r2SCAN meta-GGA gives ZrSiO4 [Cmmm] a static k value of 29.8. Experimentally, ZrSiO4 (phase not stated) has a static permittivity of 12 (293 K).
GGA-PBEsol predicts that monoclinic caesium uranyl chloride [C2/m, monoclinic] ((001) biaxial strain, ε = +0.75%) has a static k value of 7.1.
r2SCAN meta-GGA predicts that orthorhombic Ga<sub>2</sub>AlAsN<sub>2</sub> [C222<sub>1</sub>, orthorhombic] has a static k value of 12.7.
GGA-PBEsol gives InAl3SbAs3 [Pmm2] (remark: doubtful) a static k value of 14.0.
GGA-PBEsol gives tetragonal Hf<sub>2</sub>GeSiO<sub>8</sub> [P-4m2, tetragonal] a static k value of 24.5.
r2SCAN meta-GGA gives alpha-dimagnesium diphosphate a static k value of 6.5. Measurements on it find a static permittivity of 6.1 (α, ceramic, at microwave frequency).
GGA-PBEsol predicts that LiSr2AgP2 [P-6m2] (remark: doubtful) has a static k value of 24.0.
GGA-PBEsol gives rhombohedral Na<sub>4</sub>HgP<sub>2</sub> [R-3m, rhombohedral] (+1.5% strain along [0001], no Poisson relaxation) (remark: doubtful) a static k value of 10.1.
r2SCAN+D3(BJ) predicts that orthorhombic zinc metasilicate [Ibam, orthorhombic] (+2% strain along [001], no Poisson relaxation) has a static k value of 5.4.
GGA-PBEsol predicts that orthorhombic MgCdHg<sub>2</sub>S<sub>4</sub> [Pmm2, orthorhombic] (remark: doubtful) has a static k value of 14.5.
GGA-PBEsol gives tetragonal Ba<sub>2</sub>Al<sub>2</sub>O<sub>5</sub> [P4/mmm, tetragonal] (remark: doubtful) a static k value of 15.7.
GGA-PBEsol predicts that tetragonal yttrium oxytelluride [I4/mmm, tetragonal] ((110) biaxial strain, ε = +1%) has a static k value of 24.2.
GGA-PBEsol predicts that vacancy-ordered double perovskite cesium hexachlorotellurate(IV) [Fm-3m, cubic] has a static k value of 7.4.
r2SCAN meta-GGA predicts that rhombohedral hexalithium uranate [R-3m, rhombohedral] ((0001) biaxial strain, ε = +3%) has a static k value of 7.1.
r2SCAN+D3(BJ)-ATM gives tetragonal lutetium digermanate [P4<sub>3</sub>2<sub>1</sub>2, tetragonal] a static k value of 10.7.
GGA-PBEsol predicts that cubic RbBaHgBi [F-43m, cubic] (remark: doubtful) has a static k value of 32.1.
GGA-PBEsol predicts that cubic LiCu<sub>3</sub>ZrTe<sub>4</sub> [P-43m, cubic] has a static k value of 9.6.
GGA-PBEsol gives triclinic AgGaClBr<sub>3</sub> [P1, triclinic] a static k value of 5.6.
GGA-PBEsol gives α-cristobalite germanium(IV) oxide a static k value of 5.7. Experiment gives GeO2 (P42/mnm) a static permittivity of 14.5 (single crystal, in the basal plane, infrared reflectance).
GGA-PBEsol gives tetragonal Mg<sub>2</sub>Zn<sub>3</sub>S<sub>4</sub>Se [I-4m2, tetragonal] a static k value of 8.3.
GGA-PBEsol gives cubic K<sub>2</sub>ZrPoO<sub>6</sub> [Fm-3m, cubic] (remark: doubtful) a static k value of 23.6.
GGA-PBEsol predicts that hexagonal yttrium heptatantalate [P-6c2, hexagonal] ((0001) biaxial strain, ε = +0.5%) has a static k value of 40.1.
GGA-PBEsol gives orthorhombic Ga<sub>2</sub>AlPAs<sub>2</sub> [Imm2, orthorhombic] ((010) biaxial strain, ε = -3%) (remark: doubtful) a static k value of 13.1.
N12 predicts that KInCl3 [R-3] has a static k value of 11.6.